DFT results

crystal  space group  case  method  calculated Eg [eV]  measured
ScCdInO4  Imma, #74  -3% uniaxial strain along [100]  PBE  1.9  -
BaSe3  P-42_1m, #113  +1.5% biaxial strain in the (001) plane  HSE06@PBE  1.8  unstrained BaSe3 (P-421m): band gap = 1.6 eV (powder, optical absorption edge)
Ga3AsSb2  Imm2  -  PBE+D3(BJ)  0.0  -
Sc2InAlN4  Pmmm  +0.75% biaxial strain in the (001) plane  r2SCAN0  3.0  -
SrBiO2Cl  Cmcm, #63  -  r2SCAN+rVV10  3.8  band gap = 3.5 eV (powder)
PdNi7Si8  Pm, #6  -  PBE  0.0  -
Bi2SbSe3  P3m1, #156  -  HSE06  0.0  -